Calculated properties

crystal, space group, system, theory, remark, result, experimental value
tetragonal GaW, I4/mmm, -, DFT-r2SCAN, -, volume per atom 18.6 A^3/atom, -
rhombohedral Ti₃ScMg₂S₈, R3̄m, "u: 5.3, j: 0.68, double counting: fixed, bands: r2scan, kelvin: 600", "r2SCAN+DMFT at 600 K with U = 5.3 eV, J = 0.68 eV and a fixed double counting", -, share of the density of states projected onto magnetic ions at the poorer gap edge in dynamical mean-field theory (0 if there is no gap or a wide band sets it) 0.00 %, -
rhombohedral Ga₅Co₂Mn, R3̄m, -, DFT-r2SCAN, -, bulk modulus 100 GPa, -
Sc3BSe6, P-6m2, -, r2SCAN+rVV10, -, magnetization M 0.00 μ_B/atom, -
orthorhombic BeGeO₃, Cmcm, -, G0W0@r2SCAN (with r2SCAN's spin-orbit coupling added), -, theoretical G0W0+SOC direct band gap 5.54 eV; lowest direct bandgap relative to the fundamental bandgap (one-shot GW with spin-orbit interaction) 0.09 eV, -
monoclinic FeCsI₃, C2/c, -, r2SCAN+U+rVV10, -, bulk modulus 16 GPa, -
tetragonal Al₈Fe₄Dy, I4/mmm, -, DFT-r2SCAN, -, volume per atom 14.5 A^3/atom, -
orthorhombic Ho₂SrO₄, Pnma, -, DFT-HSE06, 4f levels left out, theoretical smallest valence-to-conduction band separation at the same k-point 5.27 eV; theoretical band gap including spin-orbit coupling 5.25 eV, -
tetragonal HgTiNa, P4/nmm, -, DFT-r2SCAN, -, magnetization M 0.00 μ_B/atom, -
cubic Tc₈Mn₃Cd₂Cu₃O₂₄, Pm3̄, -, r2SCAN+U, the magnetic order is undecided, magnetization M 0.15 μ_B/atom, -
hexagonal InCr₂C, P6₃/mmc, "double counting: fixed, bands: pbesol, kelvin: 600", "PBEsol+DMFT at 600 K with a fixed double counting, paramagnetic", -, "PM-state E_gap (DMFT) 0.0 eV; m*/m_DFT from DMFT 2.08; linear specific-heat coefficient γ (DMFT, per f.u.) 29.5 mJ/(mol K²); maximum single-axis long-lived local moment of the paramagnetic phase from DMFT 1.04 Bohr magnetons; largest instantaneous local magnetic moment along one axis from DMFT 2.26 Bohr magnetons", -
tetragonal Mo₂Ba₃O₇, I4/mmm, -, r2SCAN+U, -, highest magnetic moment on any atom 1.04 Bohr magnetons; saturation magnetization 0.00 T; E(lowest non-FM order) − E(FM) -108 meV per magnetic atom, -
AgSbS2, C2/c, -, DFT-r2SCAN, -, volume per atom 22.4 A^3/atom, AgSbS2 (Cc): volume 23.17 Å³/atom (diffraction)
monoclinic Y₂Si₅, P2₁/m, -, DFT-r2SCAN, -, theoretical density 3.77 g/cc; energy relative to competing phases 67 meV per atom; atomization energy per atom 5.00 eV per atom; total DOS at the Fermi energy 0.29 per eV per atom, -
rhombohedral Ir₃Mn, R3̄m, -, DFT-r2SCAN, -, bulk modulus 286 GPa, -
trigonal Na₂TeI₆, P3̄1m, -, r2SCAN+rVV10, -, heat of formation -0.65 eV per atom, -
ZnFeAl2Te6, P1, -, r2SCAN+rVV10, -, volume per atom 28.4 A^3/atom, -
monoclinic MoFeO₄, C2/m, -, r2SCAN+U, -, volume per atom 12.6 A^3/atom, -
monoclinic TiZr₂O₆, P2₁/c, -, DFT-r2SCAN, -, heat of formation -3.59 eV per atom, -
monoclinic AsS₂, P2₁, -, r2SCAN+rVV10, -, theoretical density 3.39 g/cc; energy relative to competing phases 18 meV per atom; atomization energy per atom 3.20 eV per atom, -
cubic Cs₂SbBr₆, Fm3̄m, (211) facet, DFT-r2SCAN, -, surface energy γ 0.14 J/m², -
TiVO4(NO3), P63mc, -, r2SCAN+rVV10, -, magnetization M 0.00 μ_B/atom, -
hexagonal CuScSi, P6̄2m, (112̄1) facet, DFT-r2SCAN, -, surface energy γ 1.61 J/m², -
YCrMoN4, P4122, -, DFT-r2SCAN, -, volume per atom 12.1 A^3/atom, -
tetragonal IrMn₂, P4/mmm, -, DFT-r2SCAN, -, shear modulus μ 106 GPa; Young's modulus 254 GPa, -
FeTiO3F, P21, -, r2SCAN+U, -, shear modulus μ 83 GPa; Young's modulus 216 GPa, -
MnAlSi2, Pmma, -, DFT-r2SCAN, -, heat of formation -0.06 eV per atom, -
tetragonal ZrSrNSF, P4/nmm, -, DFT-r2SCAN, -, shear modulus μ 35 GPa; Young's modulus 92 GPa, -
rhombohedral Ga₂ScN₃, R3m, nonmagnetic calculation, DFT-r2SCAN, -, heat of formation -1.07 eV per atom, -
orthorhombic VTaGe₂, Pbam, -, DFT-r2SCAN, -, theoretical density 10.27 g/cc; energy relative to competing phases 81 meV per atom; atomization energy per atom 5.37 eV per atom; total DOS at the Fermi energy 0.50 per eV per atom, -
orthorhombic GaScN₂, Pna2₁, -, DFT-r2SCAN, -, volume per atom 12.8 A^3/atom, -
CaAl4As4S, Pmn21, -, DFT-r2SCAN, -, theoretical Eg 1.61 eV, -